Simulation summary

crystal  symmetry  system  theory  remark  result  measured
CaAuIn2  Cmcm  -  GGA-PBE  -  volume 24.4 Å³ per atom  volume = 23.29 Å³/atom (diffraction)
Gd2MoO6  Ccce  -  r²SCAN+rVV10  -  shear modulus 50 GPa; Young's modulus 133 GPa  -
Ca2 O8 Rh3  R-3m  -  r²SCAN  the magnetic order is undecided  net moment 0.08 μB per atom  -
Na2Sb2(C2O4)F6  C2/c  -  r²SCAN+rVV10  -  bulk modulus 34 GPa  -
Mn1 S4 Y2  Cmc21  double counting: following, kelvin: 600  PBEsol+DMFT at 600 K, paramagnetic  -  gap of the paramagnet by DMFT 1.2 eV; paramagnet's largest lasting local moment along one axis by DMFT 4.8 μB; largest instantaneous local moment along one axis by DMFT 4.78 μB  -
Pd4AuHg2Sn  P4/mmm  -  r²SCAN  -  net moment 0.00 μB per atom  -
As4 Mg1 Rh6  P-6m2  -  HSE  -  calculated band gap 0.00 eV  -
Ba1 Hg1 O1 Se1  P63mc  -  r²SCAN+rVV10  -  net moment 0.00 μB per atom  -